Computed values

Sn2CGe (Pmn21), under 3 GPa by DFT (LDA) → density of states within about 0.2 eV of the Fermi level 0.072 states/eV per atom
NaCl-type CdTe by DFT-PBE → density of states within about 0.2 eV of the Fermi level 0.435 states/eV per atom, mean Fermi velocity 5.772 10⁵ m/s
Ta2Nb2WGe5 (R-3m) by PW91 → density of states within about 0.2 eV of the Fermi level 0.719 states/eV per atom
Ge2SbGaTe5 (P3m1), at 2 GPa by rSCAN → density of states within about 0.2 eV of the Fermi level 0.237 states/eV per atom
rock-salt ZrN (Fm-3m), at 2.5 GPa by DFT-PBE → density of states within about 0.2 eV of the Fermi level 0.338 states/eV per atom, mean Fermi velocity 10.07 10⁵ m/s, Drude plasma energy (mean over directions) 8.752 eV, resistivity times mean free path, ρλ (mean over directions) 6.712 10⁻¹⁶ Ω m²; vs lab value: ZrN (Fm-3m): plasma energy 8.07 eV (at room temperature, by spectroscopic ellipsometry, on an epitaxial film)
VNbN2 (P-3m1), lattice parameters set to VMoN2 values by DFT (LDA) → density of states within about 0.2 eV of the Fermi level 0.426 states/eV per atom, mean Fermi velocity 2.897 10⁵ m/s
Ru3Co2Ga5 (R-3m), (0001)-plane biaxial strain: -1.5% by DFT-r2SCAN (remark: doubtful) → density of states within about 0.2 eV of the Fermi level 0.472 states/eV per atom
AgIn (P-6m2), under biaxial strain of +2% in the (11-20) plane, other dimensions fixed by LDA (VWN) → density of states within about 0.2 eV of the Fermi level 0.302 states/eV per atom, mean Fermi velocity 11.14 10⁵ m/s
PtCu4 (R-3m), (0001)-plane biaxial strain: +1.5% by LDA (VWN) → density of states within about 0.2 eV of the Fermi level 0.348 states/eV per atom
DyLaNi2C4 (Amm2), +2.4% biaxial strain in the (001) plane, other dimensions held by DFT-PBEsol → density of states within about 0.2 eV of the Fermi level 0.996 states/eV per atom, spin polarisation near the Fermi level -70.06 %, largest spin moment on one atom 4.682 μB, energy relative to the unstrained cell 14.88 meV/atom, mean in-plane stress, positive in tension 7.423 GPa
VZrSe4, two-dimensional crystal, in-plane strain: +1.2%, biaxial by DFT-PBE → density of states within about 0.2 eV of the Fermi level 0.533 states/eV per atom, spin polarisation near the Fermi level 84.28 %, largest spin moment on one atom 1.230 μB, energy relative to the unstrained cell 2.267 meV/atom, mean in-plane stress, positive in tension 0.829 N/m
VSe2 (Pnnm) by AM05 → density of states within about 0.2 eV of the Fermi level 0.512 states/eV per atom, spin polarisation near the Fermi level 56.38 %, largest spin moment on one atom 1.065 μB
perovskite-type YRh3B, (110)-plane biaxial strain: +4.5% by DFT-r2SCAN → density of states within about 0.2 eV of the Fermi level 0.707 states/eV per atom, energy relative to the unstrained cell 55.65 meV/atom, mean in-plane stress, positive in tension 12.84 GPa
MgSi2 (R-3m), +1.6% uniaxial strain parallel to [0001] by DFT-PBEsol → density of states within about 0.2 eV of the Fermi level 0.275 states/eV per atom, mean Fermi velocity 7.897 10⁵ m/s, energy relative to the unstrained cell 1.502 meV/atom, uniaxial stress, positive in tension 1.524 GPa
Nb3Ge (Pm-3m) by DFT (LDA) (remark: doubtful: the k-mesh, or the interpolation on it, may be too coarse) → density of states within about 0.2 eV of the Fermi level 0.889 states/eV per atom, mean Fermi velocity 3.372 10⁵ m/s
Hf (Fm-3m) by AM05 → density of states within about 0.2 eV of the Fermi level 1.426 states/eV per atom, mean Fermi velocity 4.711 10⁵ m/s, shear modulus (Hill average) 48.59 GPa, Young's modulus (Hill average) 126.8 GPa, elastic constant C11 146.3 GPa, elastic constant C12 89.46 GPa; vs lab value: Hf (P63/mmc): Young's modulus 136.31 GPa (294 K); Hf (hcp, P63/mmc): shear modulus 56 GPa
fcc Ir (Fm-3m) by DFT-PBE → density of states within about 0.2 eV of the Fermi level 0.895 states/eV per atom, mean Fermi velocity 8.091 10⁵ m/s
CsCl-type RhAl by DFT-r2SCAN → density of states within about 0.2 eV of the Fermi level 0.242 states/eV per atom, mean Fermi velocity 6.126 10⁵ m/s, melting point 2667 K; vs lab value: melting point 2333 K (phase-diagram study by thermal analysis)
TiAg (Pm-3m) by PW91 → density of states within about 0.2 eV of the Fermi level 0.880 states/eV per atom, mean Fermi velocity 2.974 10⁵ m/s, spin polarisation near the Fermi level 11.68 %, largest spin moment on one atom 0.974 μB
AlCu (R-3m) by DFT-PBEsol → density of states within about 0.2 eV of the Fermi level 0.308 states/eV per atom, mean Fermi velocity 9.604 10⁵ m/s
Ag2NiSn (P4/nmm), (001)-plane biaxial strain: -4.5% by DFT (LDA) → density of states within about 0.2 eV of the Fermi level 0.521 states/eV per atom
ZrTiV2N4 (P2/m), (001)-plane biaxial strain: +2.4% by revPBE (remark: doubtful) → density of states within about 0.2 eV of the Fermi level 0.579 states/eV per atom
AuAg2In3 (Amm2), -1% uniaxial strain parallel to [100] by DFT-PBE → density of states within about 0.2 eV of the Fermi level 0.285 states/eV per atom
ZnAuScO4 (R3m) by DFT-PBE → density of states within about 0.2 eV of the Fermi level 0.257 states/eV per atom
TiW (Pm-3m), (001)-plane biaxial strain: +1% by revPBE → density of states within about 0.2 eV of the Fermi level 1.634 states/eV per atom, mean Fermi velocity 4.504 10⁵ m/s
TiTaRu2 (P4/mmm), (001)-plane biaxial strain: -1% by DFT-PBE (remark: doubtful: the average over energy may be far from the value at the Fermi level itself, and can even change the other way) → density of states within about 0.2 eV of the Fermi level 0.775 states/eV per atom
ZrTaNb2N4 (Pmm2), (001)-plane biaxial strain: +2.4% by DFT-PBE → density of states within about 0.2 eV of the Fermi level 0.371 states/eV per atom
Au3CuSn4 (P2/m), (010)-plane biaxial strain: -0.8% by PBE+D3 → density of states within about 0.2 eV of the Fermi level 0.336 states/eV per atom
TiSi (Fm-3m) by RPBE → density of states within about 0.2 eV of the Fermi level 0.303 states/eV per atom, mean Fermi velocity 3.363 10⁵ m/s
ZnSiN2 (P-6m2) by DFT-PBEsol (remark: doubtful) → density of states within about 0.2 eV of the Fermi level 0.092 states/eV per atom
HfTa (Cmmm), [001]–[010] shear strain: +1.5% by DFT-PBEsol → density of states within about 0.2 eV of the Fermi level 1.692 states/eV per atom, mean Fermi velocity 4.027 10⁵ m/s
Ni6SbS2 (I4mm) by WC → density of states within about 0.2 eV of the Fermi level 0.864 states/eV per atom